First-principles data

When Zr10SiAsSb6 (P-31m, #162) is calculated with MACE-MPA-0 (machine-learned potential), the shear modulus (Hill average) is 73.38 GPa, the Young's modulus (Hill average) is 184.6 GPa, the highest zone-centre vibration of the computed cell is 313.8 cm⁻¹, the energy of mixing from Zr5SiSb3 and Zr5AsSb3 in the P63/mcm structure is -1.314 meV/atom, the Poisson's ratio (Hill average) is 0.258 and the longitudinal speed of sound in a polycrystal is 5.440 km/s.
When Pb6S5Se (P2/m, #10) is calculated with MACE-MPA-0 (machine-learned potential), the shear modulus (Hill average) is 24.26 GPa and the Young's modulus (Hill average) is 62.42 GPa.
We ran DFT (LDA) on diamond-cubic germanium and found that its shear modulus (Hill average) is 47.42 GPa, its Young's modulus (Hill average) is 115.7 GPa, its elastic constant C11 is 114.9 GPa, its elastic constant C12 is 45.96 GPa, its elastic constant C44 is 58.72 GPa and its Poisson's ratio (Hill average) is 0.220. Experiment gives it a shear modulus of 54.8 GPa, a Young's modulus of 141 GPa (orientation average), a C11 of 128.4 GPa (single crystal), a C12 of 48.3 GPa (single crystal, 298 K), a C44 of 67.3 GPa (diamond structure, elastic wave velocity) and a Poisson's ratio of 0.278 (cubic).
When cubic boron arsenide is calculated with PBE+D3, the shear modulus (Hill average) is 127.6 GPa, the Young's modulus (Hill average) is 288.8 GPa, the elastic constant C11 is 267.5 GPa, the elastic constant C12 is 62.45 GPa, the elastic constant C44 is 147.7 GPa and the Poisson's ratio (Hill average) is 0.132. Experiment gives BAs (F-43m) a shear modulus of 128 GPa (zincblende, single crystal, averaged), a Young's modulus of 388 GPa (cubic, single crystal), a C11 of 285 GPa (cubic, single crystal, 298 K), a C12 of 79.5 GPa (cubic, single crystal, 298 K), a C44 of 173 GPa (single crystal, 295 K, picosecond interferometry) and a Poisson's ratio of 0.22 (cubic).
We ran PET-OMat-S+D3(BJ) (machine-learned potential) on MgZn4SSe4 (R3m, #160) and found that its shear modulus (Hill average) is 24.56 GPa, its Young's modulus (Hill average) is 65.03 GPa, its elastic constant C11 is 101.6 GPa, its elastic constant C12 is 43.66 GPa, its elastic constant C13 is 37.39 GPa and its elastic constant C33 is 113.1 GPa.
We ran MACE-MPA-0 (machine-learned potential) on CdHg3STe3 (Pmm2, #25) and found that its shear modulus (Hill average) is 13.51 GPa, its Young's modulus (Hill average) is 36.10 GPa, its Poisson's ratio (Hill average) is 0.336, its longitudinal speed of sound in a polycrystal is 2.832 km/s, its transverse speed of sound in a polycrystal is 1.408 km/s and its elastic Debye temperature is 144.7 K.
We ran GFN1-xTB (tight binding) on In6AlP5As2 (R3m) and found that its shear modulus (Hill average) is 20.97 GPa, its Young's modulus (Hill average) is 56.66 GPa, its elastic constant C11 is 97.39 GPa, its elastic constant C12 is 52.56 GPa, its elastic constant C13 is 42.45 GPa and its elastic constant C33 is 100.6 GPa.
When Co4Cu intermetallic (Immm, #71) is calculated with PET-OMat-S (machine-learned potential), the shear modulus (Hill average) is 81.69 GPa, the Young's modulus (Hill average) is 212.6 GPa, the Poisson's ratio (Hill average) is 0.301, the longitudinal speed of sound in a polycrystal is 5.651 km/s, the transverse speed of sound in a polycrystal is 3.014 km/s and the elastic Debye temperature is 450.0 K.
When the cadmium zinc chloride Cd2ZnCl6 (C2/m, #12) is calculated with PET-OMAD-S+D3(BJ) (machine-learned potential), the shear modulus (Hill average) is 13.07 GPa, the Young's modulus (Hill average) is 33.63 GPa and the Poisson's ratio (Hill average) is 0.287.
When the aluminum gallium nitride Al3GaN4 (P-43m, #215) is calculated with PET-OMat-S (machine-learned potential), the shear modulus (Hill average) is 119.5 GPa, the Young's modulus (Hill average) is 295.2 GPa, the energy of mixing from GaN and AlN in the F-43m structure is 0.399 meV/atom, the Poisson's ratio (Hill average) is 0.235, the Vickers hardness (empirical estimate) is 18.04 GPa and the longitudinal speed of sound in a polycrystal is 9.376 km/s.
We ran DFT-PBEsol on the barium zirconium titanium oxide Ba2ZrTiO6 (P4/mmm, #123) and found that its shear modulus (Hill average) is 106.3 GPa, its Young's modulus (Hill average) is 264.1 GPa, its elastic constant C11 is 313.5 GPa, its elastic constant C12 is 107.4 GPa, its elastic constant C13 is 94.20 GPa and its elastic constant C33 is 318.7 GPa.
When 3C-germanium carbide is calculated with SevenNet-0 (machine-learned potential), the shear modulus (Hill average) is 96.25 GPa, the Young's modulus (Hill average) is 242.1 GPa, the energy of mixing from Ge and C in the Fd-3m structure is 402.7 meV/atom, the Poisson's ratio (Hill average) is 0.257, the longitudinal speed of sound in a polycrystal is 7.144 km/s and the transverse speed of sound in a polycrystal is 4.084 km/s.